- half-Heusler LiZnP, 3 GPa: rSCAN volume 15 Å3/atom [experimental value: LiZnP (F-43m) at ambient pressure: volume 16.08 Å³/atom (diffraction)]
- Al₄NPAs₂ in Pm, No. 6: HSEsol theoretical bandgap 0.4 eV
- K₂HgSiSSe₃ in Cm, No. 8: r2SCAN E_f -0.9 eV atom⁻¹
- ZrPdAuSn in F4̄3m, No. 216, in the ZrPdCuSn lattice: r2SCAN (remark: without LO-TO splitting) top zone-centre optical mode 175 cm^-1
- InAl₂S₃ in C2/m, No. 12: PET-OMat-S+D3(BJ) (machine-learned potential) G_Hill 15.47 GPa, isotropic Young's modulus in the Voigt–Reuss–Hill (VRH) scheme 38.76 GPa, VRH Poisson's ratio 0.253
- MnPtBr₆ in R3̄, No. 148: r2SCAN+rVV10 theoretical bandgap 1.3 eV
- Ga₃Al₃TeSe₂S₃ in P31m, No. 157, ε_biax = +2% in the (0001) plane: LDA volume 24 Å3/atom
- Lu₂BiSbO₆ in R3, No. 146: PBEsol unit-cell edge length a 5.964 Å, unit-cell edge length c 14.93 Å, density 8.412 g/cc, average nearest-neighbor distance ⟨d_NN⟩ 2.113 Å, distance from antimony to the closest atom in its first coordination shell 2.064 Å, largest Sb–ligand distance in the first coordination shell 2.064 Å
- ordered Ta₀.₅Nb₀.₅Co₃ in P4/mmm, No. 123: MACE-MPA-0 (machine-learned potential) incompressibility 238 GPa
- Cs2PdF6 in P-3m1: r2SCAN+D3(BJ)-ATM theoretical direct gap E_g,dir 2.796 eV
- Fr₂RbH₃ in I4/mmm, No. 139: PBEsol static dielectric constant κ 12
- ordered Al₀.₇₅Ga₁.₂₅SiO₅ in P1, No. 1: r2SCAN CBM effective mass 0.41 m₀
- HfTi₂Rh₂NiAl₃ in Amm2, No. 38: r2SCAN+rVV10 E_f -0.8 eV atom⁻¹
- Zn₃SSeTe in Imm2, No. 44: r2SCAN theoretical bandgap 1.6 eV
- SrTl2P2 in P63/mmc: r2SCAN density 6.644 g/cc, average nearest-neighbor distance ⟨d_NN⟩ 2.786 Å, unit-cell edge length a 4.229 Å, unit-cell edge length c 18.02 Å, ⟨d_NN⟩ (Tl site, 4-fold coordination) 2.745 Å
- Mg₂ZnO₃ in P4/nmm, No. 129: r2SCAN unit-cell edge length a 2.987 Å, unit-cell edge length c 12.69 Å, density 4.754 g/cc, average nearest-neighbor distance ⟨d_NN⟩ 2.097 Å